crystal, symmetry, case, measured, theory, remark, result
LaNi2B2, I4/mmm, "(103) surface, no spin", -, r²SCAN, -, γ_surf 1.50 J/m^2
tetragonal PtLaGeSi2, P4/nmm, -, -, GGA-PBEsol, -, D_calc 8.33 g/cc; total density of states (TDOS) at EF 0.20 per eV per atom
orthorhombic AlW2B4, Immm, -, -, r²SCAN, -, cell volume per atom 9.5 Å³/atom
(001) tetragonal Pd2RbP2 surface, I4/mmm, -, -, r²SCAN, -, γ_surf 0.35 J/m^2
trigonal SnYSbO6, P312, -, -, r²SCAN, -, D_calc 6.00 g/cc; decomposition energy (negative if stable) 23 meV/atom; crystal binding energy relative to isolated atoms 5.35 eV per atom
lone Sn in polar HfO2 at Δμ(O) = −3 eV, -, -, -, "r²SCAN (Freysoldt)", -, trap depth Et for the first electron 0.781 eV; E_opt of the first trapped electron 2.03 eV; binding energy 0.000 eV
monoclinic Sn2Na2S3, C2/c, -, -, HSE06, -, calculated energy gap 1.47 eV
perovskite CaCsF3, -, -, -, "r²SCAN+U, scaled to measurement", -, r²SCAN+U emission energy Eem of Mn²⁺ 2.23 eV
(11-20) rhombohedral BiRh3La2 surface, R-3m, -, -, r²SCAN+rVV10, perhaps lowered by a distortion, γ_surf 0.96 J/m^2
tetragonal Li3NaSiO4, I41/a, -, "volume 10.20 Å³/atom (293 K, diffraction)", r²SCAN, -, cell volume per atom 10.1 Å³/atom
RbHoO2, R-3m, -, -, r²SCAN, -, position of the hole polaron level relative to the valence band edge 1.31 eV; hole self-trapping energy 0.47 eV
Eu2O2S, P-3m1, -, -, r²SCAN, -, calculated energy gap 0.00 eV